First-principles data

Q: What does Boltzmann transport at a constant relaxation time (r2SCAN's bands fitted to HSE06's, with spin-orbit coupling) give for Sr₃NbON₃ [R3m] (temperature: 600, bands: hse06, doping: 21)?
A: The S (p-type, 10²¹ cm⁻³, 600 K, constant τ) is 80 μV/K, the inertial (conductivity) effective mass at 10²¹ holes/cm³ and 600 K is 1.93 m₀, the complexity factor Nv*K* for p-type doping of 10²¹ carriers/cm³ at 600 K is 0.6, the maximum p-type power factor at 600 K (τ = 10 fs) is 11.6 μW/(cm K²), the best-axis power factor S²σ at optimal hole doping at 600 K for a relaxation time of 10 fs is 11.9 μW/(cm K²) and the best-to-worst-axis S²σ ratio at 600 K, at the hole concentration that maximizes the best-axis S²σ is 1.1.

Task: estimate the HSE06 result for Li₅OBr₃ [P4/mmm].
Answer: computed band gap Eg 6.00 eV

Q: What does r2SCAN+rVV10 give for LiRaP [P4/nmm]?
A: The E_f is -1.00 eV atom⁻¹.

Task: estimate the r2SCAN result for Cs₂SbI₂Cl₃ [Cm].
Answer: crystallographic density Dx 3.54 g/cm³, E_compound − E_competing phases 40 meV per atom and cohesive energy per atom 2.74 eV atom⁻¹

Q: What does r2SCAN+rVV10 give for La₅CuBi₃ [P6₃/mcm]?
A: The crystallographic density Dx is 8.22 g/cm³, the E_compound − E_competing phases is 29 meV per atom, the cohesive energy per atom is 4.56 eV atom⁻¹ and the N(EF) is 0.79 per eV per atom.

Task: estimate the r2SCAN result for Li₂PbSe₂ [P3̄m1].
Answer: crystallographic density Dx 5.50 g/cm³, E_compound − E_competing phases 25 meV per atom and cohesive energy per atom 3.31 eV atom⁻¹

Q: What does r2SCAN+rVV10 give for V₂O₅ [Pnma]?
A: The computed band gap Eg is 1.66 eV.
As measured, V2O5 (Pmmn) has a band gap of 2.23 eV.

Q: What does r2SCAN, of the electrons alone, at long wavelengths give for RbLu2F7 [Cccm]?
A: The n is 1.467 and the refractive index anisotropy (Δn) is 0.007.

Q: What does an optimally tuned hybrid (PBE-based, with a spin-orbit correction) give for LiSrP [Pnma]?
A: The computed direct–fundamental bandgap difference (optimally tuned hybrid functional) is 0.00 eV.

Task: estimate the r2SCAN result for cubic perovskite NaSbO₃.
Answer: volume 11.8 A^3/atom
In the lab, NaSbO3 (R-3) shows a volume of 12.92 Å³/atom (diffraction).

Q: What does scattering in proportion to the density of states in r2SCAN with spin-orbit coupling give for NaSbTe2 [R-3m] (temperature: 300, doping: 21)?
A: The Seebeck coefficient at 300 K and an electron concentration of 10²¹ cm⁻³ with a scattering rate proportional to the density of states is -21 μV/K and the Seebeck coefficient at 300 K and a hole concentration of 10²¹ cm⁻³ with a scattering rate proportional to the density of states is 107 μV/K.

Task: estimate the r2SCAN result for MgRu4Si3 [P4/mmm].
Answer: crystallographic density Dx 8.38 g/cm³, E_compound − E_competing phases -2 meV per atom, cohesive energy per atom 5.69 eV atom⁻¹ and N(EF) 0.41 per eV per atom

Q: What does r2SCAN, for the best-conducting or the mean polarisation give for L12 Mg₃In [Pm3̄m]?
A: The first plasmon energy Ep (best-conducting or mean polarisation) is 11.53 eV.

Q: What does r2SCAN give for perovskite ErRhO₃?
A: The volume is 11.1 A^3/atom.

Task: estimate the r2SCAN+rVV10 result for Zn7O6Cl2 [P-4m2].
Answer: E_f -1.58 eV atom⁻¹

Task: estimate the r2SCAN+rVV10, from the elastic constants result for Th3P4-type La₃Te₄.
Answer: polycrystalline longitudinal sound velocity 3.64 km/s, S-wave velocity VS of the polycrystalline aggregate 1.92 km/s and Debye temperature θD calculated from elastic constants 200 K
Experimentally, La3Te4 (I-43d) has a Debye temperature of 205 K (calorimetric, low-temperature heat capacity).

Task: estimate the PBEsol result for PbMgTa₂O₆ [R3].
Answer: E_f -2.29 eV atom⁻¹

Task: estimate the r2SCAN+rVV10 result for VO(OH)₂ [Ima2].
Answer: volume 8.3 A^3/atom

Task: estimate the r2SCAN+rVV10 result for Tl2WO4 [P-3m1] (remark: without LO-TO splitting).
Answer: top zone-centre optical mode 948 cm-1

Task: estimate the r2SCAN result for RaPtO2 [Cmcm].
Answer: E_f -1.70 eV atom⁻¹

Q: What does r2SCAN give for LiPdBe₂ [P4/mmm]?
A: The total magnetic moment per atom is 0.00 μ_B/atom.

Q: What does r2SCAN+rVV10 give for CsScSn₂O₆ [Immm]?
A: The E_f is -2.38 eV atom⁻¹.

Q: What does r2SCAN give for ThCuGeP [P4/nmm]?
A: The total magnetic moment per atom is 0.00 μ_B/atom.

Q: What does HSE06 give for WMoS₄ [P6̄m2]?
A: The computed minimum direct energy gap is 1.90 eV.
In experiments on WMoS4 (alloy, P63/mmc), the smallest direct gap is 1.85 eV (photoluminescence).

Task: estimate the r2SCAN+rVV10 result for BiNbSiO₆ [P312].
Answer: E_f -2.48 eV atom⁻¹

Q: What does r2SCAN give for Ba₂Pb [Pnma] (element: Ba)?
A: The frequency of the softest of the zone-centre optic and cell-doubling modes calculated with r2SCAN is 19 cm-1.

Q: What does r2SCAN give for thiospinel CuTi₂S₄ [Fd3̄m]?
A: The volume is 17.8 A^3/atom.
As measured, CuTi2S4 (Fd-3m) has a volume of 17.89 Å³/atom (293 K, diffraction).

Task: estimate the r2SCAN+rVV10 result for Cd5Zr2S4Cl10 [P2].
Answer: crystallographic density Dx 3.70 g/cm³, E_compound − E_competing phases 25 meV per atom and cohesive energy per atom 3.61 eV atom⁻¹

Task: estimate the r2SCAN+rVV10 result for BaSbSe₂I [Pnma].
Answer: crystallographic density Dx 5.44 g/cm³ and cohesive energy per atom 3.59 eV atom⁻¹

Q: What does rev-vdW-DF2 give for (NO)(BF₄) [C2]?
A: The total magnetic moment per atom is 0.00 μ_B/atom.

Q: What does Boltzmann equation in PET-OMAD (on a structure that the potential relaxed and DFT didn't) give for marcasite-type RuTe₂ [Pnnm] (temperature: 300)?
A: The orientationally averaged κph at T = 300 K from the BTE with MLIP force constants is 19.90 W/mK, the κph at 300 K along the most thermally conductive direction, from the BTE using a machine learning potential (MLP) is 22.30 W/mK, the smallest principal value of the MLIP-based BTE lattice thermal conductivity tensor at 300 K is 18.6 W/mK, the ratio of largest to smallest principal lattice thermal conductivity at 300 K from the phonon Boltzmann equation with a machine-learnt potential is 1.20, the orientation-averaged phonon thermal conductivity at 300 K excluding phonon-isotope scattering (BTE with MLIP force constants) is 21.60 W/mK and the average fractional linewidth Γ/ω at T = 300 K from the phonon BTE with an ML potential is 0.3 %.

Task: estimate the r2SCAN result for NaI2F [P-6m2].
Answer: crystallographic density Dx 4.01 g/cm³, E_compound − E_competing phases 211 meV per atom and cohesive energy per atom 2.38 eV atom⁻¹